Simulation summary

* m-lithium zirconate, (010) face, film thickness 13.6 Å: HSE06@PBE VBM depth below vacuum 6.6 eV
* ordered W0.5Mo0.5Si2 (space group C2/m), (110) face, film thickness 11.8 Å: DFT-PBEsol work function 5.1 eV
* TiS2, Al substituting for Ti in a sheet, 14.3% Al: DFT-PBEsol thickness d from the bottommost to the topmost atom 2.859 Å, average distance from the dopant site to its 6 nearest neighbors 2.406 Å, relative change in area per atom -0.318 %
* MnFe2Co (space group P4mm), (110) face, film thickness 8.0 Å: DFT-r2SCAN net magnetization 2.7 μ_B/atom
* alumina (space group R3m), (11-20) face, film thickness 7.5 Å: DFT-PBEsol CBM depth below vacuum 3.5 eV [experiment: Al2O3 (amorphous): electron affinity = 3 eV]
* CuPt-ordered In0.5Ga0.5Sb: DFT (LDA) cell parameter a 4.425 Å, lattice parameter c 21.76 Å
* BiSbSe3 (space group R3m), nanosheet, 1L: r²SCAN+D4 (remark: doubtful) VBM depth below vacuum 5.8 eV
* rutile TiO2 (space group P42/mnm), (100) surface, 4.6 Å film: DFT-r2SCAN (remark: doubtful: it includes the strain energy of another functional's geometry) γ_surf 0.9 J m⁻² [experiment: TiO2 (rutile, P42/mnm): mean surface energy = 2.2 J/m² (anhydrous surface)]
* SnBiSbSe4 (space group R3m), neutral Se antisite on the Sn site (Se_Sn), cell size N_atoms = 28: rev-vdW-DF2 average nearest-neighbor outward relaxation at the defect site 0.152 Å, maximum change in position of a host atom 0.184 Å
* InAlN2 (space group P3m1), neutral N interstitial, 36-atom cell: DFT-PBEsol total magnetic moment per cell 1 μB, largest single-site spin moment (m_max) 0.207 μB
* Ga3PSb2 (space group I-4m2), (100) face, film thickness 4.2 Å: DFT-PBE VBM depth below vacuum 4.7 eV
* Cs2PtC2 (space group P-3m1), (11-20) face, film thickness 11.5 Å: HSE06@PBE theoretical minimum direct band gap 1.895 eV
* ordered ZnSe0.2Te0.8 (space group R3m), (11-20) face, film thickness 4.2 Å: DFT-r2SCAN CBM depth below vacuum 2.8 eV
* ordered ZnSe0.5S0.5 (space group P-4m2): MS2 theoretical bandgap energy 2.1 eV
* α-KHF2 (space group I4/mcm): DFT-PBEsol cell parameter a 5.622 Å, lattice parameter c 6.743 Å, crystallographic density D_x 2.434 g/cm^3, average nearest-neighbor distance 1.545 Å, avg. distance from K to its 8 NNs 2.738 Å [experiment: a = 5.668, c = 6.801 Å (X-ray diffraction), density = 2.37 g/cm³ (α, relative density)]
* 2H-WSe2 (space group P63/mmc), neutral W vacancy, under +2.4% of biaxial strain in the (0001) plane, 24-atom cell: PBE0 (remark: doubtful: the moment doesn't fit the electron count, so bands are partly filled on this k-mesh) total magnetic moment per cell 1.5 μB, largest single-site spin moment (m_max) 0.178 μB
* ordered GeS0.25Te0.75 (space group Cm), neutral Ge antisite on the S site (Ge_S), 32-atom cell, μ_i = μ_i(pure element): DFT-PBE formation enthalpy 1.5 eV
* CrAsSe4 (space group P2/m), nanosheet, 1L: rev-vdW-DF2 net magnetization 0.3 μ_B/atom
* orthorhombic InS (space group Pnnm), (001) surface, 3.9 Å film: HSE06@PBE theoretical minimum direct band gap 2.224 eV [experiment: bulk InS (orthorhombic, Pnnm): smallest direct gap = 2.58 eV (single crystal, 10 K, optical absorption)]
* InAlAsSb (space group R3m), (11-20) surface, 8.7 Å film: DFT-r2SCAN (remark: doubtful: it includes the strain energy of another functional's geometry) γ_surf 0.6 J m⁻²
* NaLi5ZnGa2 (space group Cm): AM05 density of states within about 0.4 eV of the Fermi energy 0.374 states/eV per atom
* Zr2NC (space group R-3m), (11-20) face, film thickness 6.5 Å: MACE-MPA-0 (machine-learned potential) γ_surf 2.8 J m⁻²
* MnP-type nickel monosilicide: LDA (VWN) density of states within about 0.2 eV of the Fermi energy 0.256 states/eV per atom
* diamond cubic silicon: WC G_Hill 60.73 GPa, E_VRH 149.3 GPa, C11 152.2 GPa, C12 61.53 GPa, C44 73.87 GPa, ν (Hill average) 0.229 [experiment: shear modulus = 64.1 GPa, Young's modulus = 161 GPa (polycrystal, approximate value), C11 = 166 GPa (cubic, single crystal, 298 K), C12 = 64 GPa (cubic, single crystal, 298 K, adiabatic), C44 = 79.6 GPa (single crystal, 298 K, adiabatic), Poisson's ratio = 0.27 (diamond, single crystal, 300 K)]
* ordered Ta0.5Nb0.5As0.5P0.5 (space group Imm2), (100) face, film thickness 6.7 Å: DFT-PBE (remark: doubtful: it includes the strain energy of another functional's geometry) γ_surf 2.4 J m⁻²
* TiMoS2Te2 (space group P-6m2): rev-vdW-DF2 cell parameter a 3.308 Å, lattice parameter c 13.60 Å
* Y2ScGaN4 (space group R3m), (11-20) surface, 6.6 Å film: DFT-PBEsol average nearest-neighbor distance 2.076 Å, geometric slab thickness excluding atomic radii 5.228 Å, shortest interatomic distance d_min 1.898 Å
* TaW2N3 (space group R32), under +2% of biaxial strain in the (0001) plane: rev-vdW-DF2 density of states within about 0.4 eV of the Fermi energy 0.469 states/eV per atom
* HgPb3S4 (space group Pm-3m): DFT-PBEsol crystallographic density D_x 8.090 g/cm^3, average nearest-neighbor distance 2.900 Å, cell parameter a 5.800 Å, avg. distance from Pb to its 6 NNs 2.900 Å, avg. distance from Hg to its 6 NNs 2.900 Å
* Ag2CuAl2 (space group Immm), (001) face, film thickness 20.4 Å: DFT-r2SCAN work function 4.2 eV
* ordered BiSbSe1.5Te1.5 (space group C2/m), nanosheet, 2-layer: PBE+D3(BJ) CBM depth below vacuum 4.6 eV
* ordered Cd0.5Hg0.25Zn0.25S (space group Amm2): DFT-HSE06 (remark: doubtful: it includes the strain energy of another functional's geometry) alloy formation enthalpy from the Amm2 parent compounds Cd3ZnS4 and Hg3ZnS4 0.850 meV atom⁻¹